Simulation summary

TiMoAs₂ (Pmc2₁, orthorhombic) (-2% strain applied along the [001] axis) was studied in DFT (PBEsol), where its theoretical E_gap equals 0.0 eV.
Within DFT (PBEsol), Pd₆Ni (C2/m, monoclinic) is found to have a lowest q = 0 optical phonon frequency ν_opt (minus sign if imaginary) of 94.86 cm⁻¹.
Zr₂WNb₂C₅ (R3̄m, rhombohedral) was studied in DFT (r2SCAN), where its density of states N(E) averaged over approximately EF ± 0.4 eV equals 0.293 states/eV per atom.
TiAl₇ (Fm3̄m, cubic) was studied in DFT (r2SCAN), where its formation energy equals -0.2 eV per atom.
Within PET-OMAD-S (machine-learned potential), TlZnSbBr₆ (P312, trigonal) is found to have a volume of 33 Å³/atom.
Within DFT (r2SCAN), Ag₃Pd₂Sn (C2, monoclinic) is found to have an a of 8.727 angstrom, a lattice parameter b of 5.116 angstrom, a lattice parameter c of 5.576 angstrom, a crystal density of 10.62 g cm⁻³, a nearest-neighbor distance averaged over all atoms of 2.801 angstrom and a conventional-cell β of 124.6 deg.
Ti₃PtS₆Se₂ (P3m1, trigonal) was studied in r²SCAN+rVV10, where its density of states N(E) averaged over approximately EF ± 0.4 eV equals 0.256 states/eV per atom.
SrSnSb₂O₈ (C2/m, monoclinic) was studied in MACE-MPA-0 (machine-learned potential), where its formation energy equals -1.8 eV per atom.
ScPd₂Ga₄ (R3̄m, rhombohedral) was studied in r²SCAN+rVV10, where its theoretical E_gap equals 0.0 eV.
Within DFT (r2SCAN), BaCaCu8Sb4 (C2/m) is found to have a density of states N(E) averaged over approximately EF ± 0.4 eV of 0.356 states/eV per atom.
Within WC, SrMoAsO2 (P4/mmm) is found to have a density of states N(E) averaged over approximately EF ± 0.2 eV of 0.362 states/eV per atom.
KAg3S2 (R-3m) was studied in hybrid DFT (HSE06) (remark: doubtful: it includes the strain energy of another functional's geometry), where its formation energy equals -0.3 eV per atom.
Mg₂AsN₃ (Cmc2₁, orthorhombic) (shear strain of +3.38% between the [100] and [001] directions) was studied in LAK, where its 50th-percentile optical transition energy equals 9.076 eV.
Zr₆SiAs₂ (P6̄2m, hexagonal) was studied in DFT (r2SCAN), where its formation energy equals -1.0 eV per atom.
Within HSE06+D3, Rn (P6₃/mmc, hexagonal) is found to have an electron effective mass of 0.37 mₑ.
Mg₂CdY₃Cu₃ (Amm2, orthorhombic) ((001) in-plane biaxial strain of -0.75%) was studied in DFT (r2SCAN), where its density of states N(E) averaged over approximately EF ± 0.2 eV equals 0.747 states/eV per atom, its strain energy Es equals 0.888 meV/atom and its average in-plane stress (σxx + σyy)/2 (tensile > 0) equals -0.815 GPa.
ZrSnPtS₆ (P3m1, trigonal) was studied in PET-MAD-S 1.6+D3(BJ) (machine-learned potential), where its Voigt–Reuss–Hill shear modulus equals 28.23 GPa, its Hill-averaged Young's modulus equals 70.01 GPa, its C11 equals 152.0 GPa, its C12 equals 40.43 GPa, its C13 equals 16.26 GPa and its C33 equals 41.03 GPa.
UCdO4 (Cmmm) (+2.4% uniaxial strain along [001], other dimensions held) was studied in DFT (PBEsol) (remark: without LO-TO splitting), where its highest optical phonon frequency at Γ equals 694 cm⁻¹.
Within PBE0, MgCu₂F₁₂ (P4̄m2, tetragonal) (at 0.5 GPa) is found to have a theoretical Eg (direct) of 2.326 eV.
Measurements on unstrained SnO (P4/nmm) find a band gap of 0.7 eV. Within rVV10, α-SnO (P4/nmm) (+2.4% shear strain between [001] and [110]) is found to have a theoretical E_gap of 0.4 eV.
Within DFT (r2SCAN), IrPt₂Cu₃ (Pmmm, orthorhombic) is found to have a volume of 13 Å³/atom.
ScCd2Zn (Fm-3m) was studied in mBEEF, where its volume equals 19 Å³/atom.
Within PET-OMAD-S (machine-learned potential), PbZnSeTe (P3m1, trigonal) is found to have a volume of 32 Å³/atom.
Ba₃Lu₂Se₆ (I4/mmm, tetragonal) was studied in DFT (r2SCAN), where its directionally averaged hole effective mass (harmonic mean) equals 0.564 mₑ.
Within MACE-MPA-0 (machine-learned potential), Sc₂InO (R3̄m, rhombohedral) (remark: without LO-TO splitting) is found to have a highest optical phonon frequency at Γ of 318 cm⁻¹.
Hf3Zr2VN6 (P3m1) (+1% biaxial strain in the (0001) plane) was studied in PBEsol+DMFT, where its max. long-lived d moment (PM state) equals 1.036 Bohr magnetons, its largest instantaneous d-shell magnetic moment equals 1.979 Bohr magnetons and its mass enhancement factor equals 1.621.
SrZrTeO₆ (P312, trigonal) (at 9 GPa) was studied in DFT (PBEsol), where its volume equals 14 Å³/atom.
Within SevenNet-0 (machine-learned potential), a freestanding sheet of PbFI (uniaxial strain εyy = +2%, y in-plane and ⊥ shortest lattice vector) is found to have a lowest q = 0 optical phonon frequency ν_opt (minus sign if imaginary) of 29.05 cm⁻¹.
InGa₂NAsP (Pm, monoclinic) was studied in MS0, where its power reflection coefficient at 589 nm equals 28.55 %, its optical constant n at 589 nm equals 3.245, its extinction coefficient at 589 nm equals 0.382, its optical constant n at 193 nm equals 1.741 and its extinction coefficient at 193 nm equals 2.459.
Within DFT (PBEsol), MnBPb (P2₁/m, monoclinic) (moments alternating up-down-up-down) is found to have a nearest-neighbor distance averaged over all atoms of 2.197 angstrom.
Within PET-OMAD-S (machine-learned potential), TaTcIrIn (P42/mmc) is found to have a volume of 16 Å³/atom.
C6H2Cl2O4 (P21/c) was studied in rVV10, where its theoretical Eg (direct) equals 0.904 eV.